Calculated properties

PBEsol predicts that Mn2FeAl intermetallic [P4/mmm] has a theoretical E_gap of 0.00 eV. LDA gives FeGa intermetallic [Cmcm] (remark: not the ground state) a theoretical E_gap of 0.00 eV. HSE06 gives In2SrBa2AsP3 [Cm] a theoretical smallest valence-to-conduction band gap at the same k-point of 0.919 eV. HSE06 predicts that VTaNbIr [F-43m] has an average DOS within approximately ±0.2 eV of the Fermi level of 0.182 states/eV per atom. PET-OMat-S (machine-learned potential) predicts that WMoRh2 intermetallic [P4/mmm] has a B0 of 270 GPa. r2SCAN gives Y3Zr intermetallic [Pmm2] a V/N of 30.2 Å³ per atom. RPA@r²SCAN predicts that Ba2Ni3 [P-3m1] has a ΔEf of 0.02 eV atom⁻¹. r²SCAN0 gives Ge3Si [Pmma] (-1.5% (010) biaxial strain) a theoretical smallest valence-to-conduction band gap at the same k-point of 1.695 eV. rev-vdW-DF2 predicts that zinc telluride (ZnTe) [R-3m] has a V/N of 28.2 Å³ per atom. When ZnTe (F-43m) is measured, the volume is 28.22 Å³/atom (diffraction). HISS predicts that barium strontium titanium nitride (BaSrTi2N4) [I-4] (remark: doubtful: it includes the strain energy of another functional's geometry) has a BaTiN2–SrTiN2 mixing energy (I-42d endmembers as reference) of 14.69 meV/atom. HISS predicts that Zr2Sn [I4/mmm] has an average DOS within approximately ±0.2 eV of the Fermi level of 0.361 states/eV per atom, an average band velocity magnitude at EF of 3.543 10⁵ m/s, an arithmetic mean of the Voigt and Reuss shear moduli of 68.98 GPa, a Hill Young's modulus EH of 173.2 GPa, a C11 of 182.4 GPa and a C12 of 105.5 GPa. PBEsol gives ScZrLiZn intermetallic [P4mm] a theoretical E_gap of 0.00 eV.